r²SCAN+D3(BJ)-ATM predicts that the SrAl2Ge2O8(11-20) surface [P-3] (8.0 Å film) has a calculated minimum direct band gap of 2.187 eV.
DFT (LDA) predicts that Ga substituting for Al in a sheet of AlAsSiS (1 in 12) (remark: doubtful) has an ionization potential (IP) of 5.83 eV.
hybrid DFT (HSE06) gives the Ag4Cu(100) surface [I4/m] (9.5 Å film) (remark: doubtful) a DOS within ~0.2 eV of E_F of 0.222 states/eV per atom.
hybrid DFT (HSE06) gives silicon substituting for phosphorus (site 3 of 3) in In3Al2P3Sb2 [Cm] (1 in 9) a calculated largest E_g near the Fermi energy of 1.023 eV and a calculated energy gap between occupied and unoccupied states of 0.000 eV.
hybrid DFT (HSE06) predicts that Si substituting for As in a sheet of InAsS3 (1 in 4) (remark: doubtful) has a WF of 5.20 eV.
DFT (r2SCAN) gives the Au6Zn8Ga(10-11) surface [R-3] (11.9 Å film) (remark: doubtful: the cells may differ in a second way, such as a distortion that only some of them made, so their differences needn't come from the stated change) a DOS within ~0.2 eV of E_F of 0.262 states/eV per atom.
DFT (r2SCAN) predicts that the Ta6Mo5Co(001) surface [Immm] (6.7 Å film) has a surface energy γ of 2.99 J/m².
hybrid DFT (HSE06) gives nickel substituting for platinum (next to 8 Pt and 4 Sc) in ScPt5Pd2 [C2/m] (1 in 20) a DOS within ~0.4 eV of E_F of 0.524 states/eV per atom, a degree of spin polarisation around E_F of -15.67 %, a total spin moment m_s of the cell of 5.631 μ_B and a highest spin moment of any atom of 1.329 μ_B.
SOGGA predicts that silicon substituting for arsenic (5-fold site) in HfZrTiPdNi3As4 [P1] (1 in 12) (remark: doubtful: it includes the strain energy of another functional's geometry) has an energy of substitution of 0.41 eV.
rVV10 predicts that Hf3TiS4Se4 [P-3m1] has a DOS within ~0.4 eV of E_F of 0.196 states/eV per atom.
BEEF-vdW gives the (10-10) surface of AcOH [R-3m] (3.6 Å film) (remark: doubtful: it includes the strain energy of another functional's geometry) a surface energy γ of 0.88 J/m².
DFT (r2SCAN) gives silicon substituting for aluminum in NiZnAl4 [Fddd] (1 in 16) a DOS within ~0.4 eV of E_F of 0.272 states/eV per atom.
DFT-PBEsol gives the (100) surface of NdY3S6 [P21/m] (10.3 Å film) a surface energy γ of 0.99 J/m².
SCAN+rVV10 gives cadmium substituting for boron (4-fold site) in MgB4 [Pnma] (1 in 32) (remark: doubtful: it includes the strain energy of another functional's geometry) an energy of substitution of 5.56 eV.
hybrid DFT (HSE06) gives tin substituting for antimony in Sb2Te3 [Fdd2] (1 in 12) (remark: doubtful: it includes the strain energy of another functional's geometry) an energy of substitution of -0.24 eV.
DD-r²SCANH predicts that chlorine substituting for sulfur (site 1 of 3) in γ-Li3PS4 (1 in 16) has a calculated largest E_g near the Fermi energy of 3.014 eV, a calculated energy gap between occupied and unoccupied states of 3.014 eV, a total spin moment m_s of the cell of 1 μ_B and a highest spin moment of any atom of 0.299 μ_B.
r²SCAN+D3(BJ)-ATM predicts that the In5P4Sb(010) surface [Cm] (4.2 Å film) has an electron affinity χ of 3.51 eV.
DFT (r2SCAN) predicts that a neutral missing sulfur atom (site 3 of 3) in HgZn3S3Te [R3m] (32-atom cell, from the pure elements) (remark: doubtful) has a ΔE_f of 4.15 eV.
DD-r²SCANH gives beta-TeO3 a calculated largest E_g near the Fermi energy of 3.636 eV and a calculated energy gap between occupied and unoccupied states of 3.636 eV. Experimentally, TeO3 (R-3c) has a band gap of 3.1 eV (reanalysis of a published diffuse reflectance spectrum).
DFT (r2SCAN) predicts that Sr2Ca3Bi2O2 [P-4m2] has a crystallographic density D_x of 5.236 g cm⁻³, a mean nearest-neighbour distance of 2.616 Å, a lattice parameter along the a axis of 4.937 Å, a cell parameter along the c axis of 9.698 Å, an average bond length from Sr to its 2 closest atoms of 2.508 Å and an average bond length from Ca to its 2 closest atoms of 2.416 Å.
r²SCAN+D3(BJ) predicts that niobium substituting for molybdenum (site 2 of 2) in TaMo3Se8 [Imm2] (1 in 6) has a lattice parameter along the a axis of 3.365 Å, a b-axis lattice constant of 25.63 Å, a cell parameter along the c axis of 5.833 Å, a doped-site bond distance d_avg, averaged over the 6 nearest neighbours of 2.569 Å and a lattice volume change on a per-atom basis of 0.740 %.
r²SCAN+D3(BJ) gives the (001) surface of Hf2TiO6 [P42/mnm] (18.7 Å film) an electron affinity χ of 1.95 eV.
MACE-MPA-0 (machine-learned potential) predicts that the Co3Ni3Cu(10-10) surface [P6_3/m] (11.3 Å film) has a surface energy γ of 2.46 J/m².
DFT-PBEsol gives Ti2Ta2C3 [C2/m] (remark: without LO-TO splitting) a highest optical phonon frequency at Γ of 717 1/cm.